| compound | symmetry | system | functional | remark | calculated band gap [eV] | experiment |
|---|---|---|---|---|---|---|
| WRh3Al2 | P4/mmm | (101) surface plane, slab thickness = 11.0 Å | DFT (PBEsol) | - | 0.00 | - |
| SrAgAl3Ga3 | P4mm | - | hybrid DFT (HSE06) | - | 0.00 | - |
| Hf2AlC MAX phase | P63/mmc | (11-20) surface plane, slab thickness = 6.5 Å | HSE12 | - | 0.00 | - |
| CrNiP | Pnma | (001) surface, 10.0 Å film | PBEsol+DMFT | not the ground state | 0.00 | - |
| Ti2Nb2MoNi | P4mm | - | hybrid DFT (HSE06) | - | 0.00 | - |
| tin(IV) selenide | - | ultrathin sheet | HSE06@PBE | - | 1.46 | - |
| Ir8Cu | I4/mmm | (110) surface plane, slab thickness = 11.4 Å | LDA (VWN) | - | 0.00 | - |
| NiNbP2 | P63/mmc | - | hybrid DFT (HSE06) | - | 0.00 | - |
| Sn2ZnO3 | Pmmn | ultrathin sheet, thickness of 2 layers | optB86b-vdW | - | 1.51 | - |
| Sr2AgAl | P21/m | (010) surface, 4.7 Å film | vdW-DF3-opt2 | - | 0.00 | - |
| Y2IrNi | P21/m | (010) surface plane, slab thickness = 8.1 Å | hybrid DFT (HSE06) | - | 0.00 | - |
| SrBiO3 | R-3 | - | hybrid DFT (HSE06) | - | 1.50 | - |
| Nb4VTl | Amm2 | - | DFT (r2SCAN) | - | 0.00 | - |
| CdSn4Se5 | I4/mmm | (001) surface, 14.7 Å film | DFT (r2SCAN) | - | 0.00 | - |
| YPdAs2 | P4/nmm | (100) surface plane, slab thickness = 12.0 Å | DFT (PBEsol) | - | 0.00 | - |
| double perovskite Ca2CrSbO6 | - | (010) surface plane, slab thickness = 11.0 Å | HSE12s | - | 2.03 | - |
| SrGaSi | P-6m2 | (11-20) surface plane, slab thickness = 10.4 Å | hybrid DFT (HSE06) | - | 0.00 | - |
| Ti2Te2P | R-3m | - | rev-vdW-DF2 | - | 0.00 | band gap 0 eV (rhombohedral tetradymite type, metallic, no gap) |
| YScIn2N4 | I-4m2 | (100) surface plane, slab thickness = 4.7 Å | N12-SX | - | 1.81 | - |
| SnGeO4 | Pmmm | (001) surface, 9.8 Å film | HSE03 | - | 2.35 | - |
| Sr3Mg2Au3Sn | Amm2 | (110) surface, 8.2 Å film | hybrid DFT (HSE06) | - | 0.00 | - |
| Ta2Pt2AlIn | P-4m2 | - | DD-r2SCANH | - | 1.22 | - |
| SrPdAgSi2 | I-4m2 | - | DFT-LDA | - | 0.00 | - |
| Ti3MoZn2 | Cmmm | - | N12 | - | 0.00 | - |
| LaRhNiSi2 | P4/nmm | - | DFT (r2SCAN) | - | 0.00 | - |
| CoPtZn2 | Fm-3m | (110) surface plane, slab thickness = 6.2 Å | hybrid DFT (HSE06) | - | 0.00 | - |
| LaCoN3 | P-1 | (100) surface plane, slab thickness = 16.2 Å | hybrid DFT (HSE06) | - | 1.58 | - |
| Ir2B3 | P63/mmc | (10-10) surface plane, slab thickness = 5.4 Å | hybrid DFT (HSE06) | - | 0.00 | - |
| YScAu2Ga2 | P-3m1 | - | mBEEF | - | 0.00 | - |
| Zr2CoGe2 | C2/m | (010) surface plane, slab thickness = 7.9 Å | HSE12s | - | 0.00 | - |
| PdNi4Cu4 | I4/mmm | (100) surface plane, slab thickness = 7.6 Å | DFT (PBEsol) | - | 0.00 | - |
| B2 RhGa | Pm-3m | (110) surface, 6.4 Å film | GAM | - | 0.00 | - |